Computed values

Within DFT (r2SCAN), the (210) surface of VMnGa5 (space group Cmmm) (remark: perhaps lowered by a distortion) is found to have a surface energy of 1.21 J/m².

Within DFT (r2SCAN), Sr₂Al(CO₃)F₅ (space group P2₁/c, #14) is found to have a depth of the self-trapped hole's level of 2.83 eV and a hole self-trapping energy of 1.223 eV.

Li₅Sr₃Cd₂ (space group Cmmm, #65) was studied in r2SCAN+rVV10, where its energy of formation equals -0.09 eV per atom.

NbSi (space group Cmcm) was studied in r2SCAN+rVV10, where its energy of formation equals -0.63 eV per atom.

Within the study of adsorption in HSE06 (starting from r2SCAN's structures), the (11-20) surface of Zr5TiN6 (space group P63/mcm) is found to have an adsorption energy of H by HSE06 of -1.11 eV, an adsorption energy of S by HSE06 of -2.98 eV and an adsorption energy of H less that of S by HSE06 of 1.87 eV.

Ruddlesden–Popper Ba₃Sn₂O₇ was studied in DFT (r2SCAN), where its bulk modulus equals 125 GPa.

Within r2SCAN+rVV10, Cu₁₅Mg₈Ge₈NbTe₃₂ (space group I4̄, #82) is found to have a density of 5.39 g/cm³, an energy above competing phases of 82 meV/atom, a cohesive energy of 3.34 eV/atom and a states at Fermi level of 0.18 per eV per atom.

pseudowollastonite-type strontium metagermanate was studied in hybrid DFT (HSE06), where its calculated band gap equals 5.29 eV. Measurements on it find a band gap of 5.2 eV (optical transmission).

Within DFT (r2SCAN), Fe3Co4Ga (space group P4/mmm) is found to have a largest atomic moment of 3.07 μB, a magnetisation of 1.90 T, a size of the spin polarisation at Fermi level of 80 % and a lead of parallel spins over the best other order of 241 meV per magnetic atom.

MnP-type palladium monosilicide was studied in DFT (PBEsol), where its net moment equals 0.00 μB per atom.

A (011) slab of Hf₈Sn₇O₂₈(CO₄) (space group Fmmm, #69) was studied in DFT (r2SCAN), where its surface energy equals 0.38 J/m².

BiCu3Se4 (space group I-42m) was studied in r2SCAN+rVV10, where its shear modulus equals 17 GPa and its Young's modulus equals 46 GPa.

A (112̄6) slab of Mn₃FeS₆ (space group R3̄, #148) was studied in r2SCAN+rVV10, where its surface energy equals 0.55 J/m².

Cu_Mg in B1 magnesium selenide was studied in r2SCAN, against HSE06's band edges, where its defect's acceptor level, above the valence-band top equals 1.48 eV and its defect's deepest level, from the nearer band edge equals 1.18 eV.

MgBeTe₂ (space group I4̄2d, #122) was studied in DD-r2SCANH with spin-orbit coupling, where its calculated band gap equals 2.88 eV.

Within DFT (r2SCAN), a (111) slab of B-ditantalum pentoxide is found to have a surface energy of 1.01 J/m².

A neutral O vacancy in PbPdO2 (space group Imma) was studied in DFT (r2SCAN), where its change of the net moment by a vacancy equals 0.00 μB.

Within RPBE, a (101̄0) slab of Fe₆Ge₂B (space group P6̄2m, #189) is found to have an adsorption energy of O by RPBE of -0.344 eV.

Within DFT (r2SCAN), a (112) slab of TiGaAl₂ (space group I4/mmm, #139) is found to have a work function of 4.15 eV.

La₂Cu₂In (space group P4/mbm, #127) was studied in DFT (r2SCAN), where its bulk modulus equals 61 GPa.

Sc₃Al₅O₁₂ (space group Ia3̄d, #230) (ion: H, by: interstitial, directions: 3) was studied in a learned potential (on structures that it relaxed and DFT didn't), where its migration barrier for interstitial H in all three directions, by a learned potential equals 0.702 eV.

Within DFT (r2SCAN), a (010) slab of AgAu₅ (space group C2/m, #12) is found to have a surface energy of 1.03 J/m².

chalcopyrite zinc tin diphosphide (space group I4̄2d, #122) was studied in DD-r2SCANH with spin-orbit coupling, where its calculated band gap equals 1.76 eV. As measured, it has a band gap of 1.66 eV.

Within DFT (r2SCAN), AgMg₂GaTe₄ (space group I4̄2m, #121) is found to have a density of 4.74 g/cm³, an energy above competing phases of 14 meV/atom and a cohesive energy of 2.96 eV/atom.